Task: estimate the LDA result for In₂Al₂PAs₃ [#160].
Answer: computed Eg 0.68 eV

Q: What does PW91 give for CaRuO₂Se [#123] (at 15 GPa) (remark: doubtful)?
A: The magnetization M is 0.00 Bohr magnetons per atom.

Q: What does PBE give for Ga₂AlAs₂Sb [#44]?
A: The atomic volume is 25.8 Å³ per atom.

Task: estimate the PET-OMat-S (machine-learned potential) result for iron nickel sulfide (FeNi₃S₈) [#148].
Answer: heat of formation -0.31 eV/atom

Q: What does PBEsol give for SnPbGe2 [P-4m2]?
A: The atomic volume is 29.9 Å³ per atom.

Task: estimate the PET-OMat-S (machine-learned potential) result for HgAs₂O₆ [#162] ((0001) biaxial strain, ε = +2.25%).
Answer: lowest Γ-point phonon frequency excluding acoustic modes (imaginary reported as negative) 92.16 cm⁻¹

In experiments on Lu2O3 (I213), the volume is 13.94 Å³/atom (diffraction).
Task: estimate the PW91 result for A-type Lu2O3 [P-3m1].
Answer: atomic volume 13.0 Å³ per atom

Task: estimate the LDA result for Cd₂PI [#156] ((0001) biaxial strain, ε = -0.8%).
Answer: ΔE vs. the undeformed cell 1.289 meV atom⁻¹ and direction-averaged in-plane stress σip (positive for tension) -0.863 GPa

Task: estimate the PBE result for K₄Co₈Sn intermetallic [#12].
Answer: largest atomic spin magnetic moment 1.820 μ_B

Task: estimate the revTPSS result for strontium aluminum zirconium oxide (SrAl₂ZrO₆) [#123].
Answer: directionally averaged hole effective mass (harmonic mean) 0.766 mₑ

Task: estimate the PBE+D3(BJ) result for zirconium platinum sulfide (ZrPtS₄) [#10] ((100) biaxial strain, ε = -3%).
Answer: directionally averaged hole effective mass (harmonic mean) 0.529 mₑ, ΔE vs. the undeformed cell 17.39 meV atom⁻¹ and direction-averaged in-plane stress σip (positive for tension) -4.704 GPa

Q: What does SevenNet-0 (machine-learned potential) give for TaIrCo₂ intermetallic [#123]?
A: The heat of formation is -0.35 eV/atom.